First-principles data

* HfSnO4 (P-4m2), at 3 GPa: revTPSS mean atomic volume 11.1 A^3/atom
* tetragonal Ni3PtCo3W (P-4m2, #115), -2% uniaxial strain along [110]: DFT-PBEsol net magnetization 0.39 μB per atom
* VTiSe2Te2, two-dimensional structure: DFT-PBEsol average DOS within approximately ±0.2 eV of the Fermi level 0.572 states/eV per atom, spin polarization near the Fermi level 37.19 %, largest atomic spin magnetic moment 1.143 μB
* tetragonal Au (I4/mmm, #139): DFT (r2SCAN) average DOS within approximately ±0.2 eV of the Fermi level 0.269 states/eV per atom, average Fermi velocity 14.56 10⁵ m/s
* trigonal MoCrC (P3m1, #156): SevenNet-l3i5 (machine-learned potential) lowest zone-center optical phonon frequency (negative if imaginary) 173.7 1/cm
* BeMnSeS (Pmm2): SevenNet-l3i5 (machine-learned potential) (remark: not the ground state) lowest zone-center optical phonon frequency (negative if imaginary) 102.3 1/cm
* rhombohedral IrCo3Si4 (R3, #146): GFN1-xTB (tight binding) mean atomic volume 12.4 A^3/atom
* trigonal Bi2Pt (P31m, #157): SevenNet-0 (machine-learned potential) formation energy from the elements -0.24 eV atom⁻¹
* orthorhombic HFeO2 (Pmn21, #31), +2.25% shear strain between [100] and [001]: rSCAN average DOS within approximately ±0.2 eV of the Fermi level 0.145 states/eV per atom, spin polarization near the Fermi level -100 %, largest atomic spin magnetic moment 0.970 μB [experiment: HFeO2 (Pnma): ordered moment = 4.45 μB (for Fe, at 15 K, by neutron diffraction, on a powder)]
* Mg3ZnS3Se (Pm): DFT-PBEsol conduction-band effective mass 0.21 m_0
* Heusler SnMnNi2 (Fm-3m, #225): DFT (LDA) formation energy from the elements -0.06 eV atom⁻¹ [experiment: formation enthalpy = -119 kJ/mol (give or take 0.03, by high-temperature direct reaction calorimetry)]
* Sc7AlN8 (C2/m), +1.5% uniaxial strain along [010], other dimensions held: MACE-MPA-0 (machine-learned potential) energy relative to the unstrained structure 3.163 meV atom⁻¹, tension-positive uniaxial stress 5.958 GPa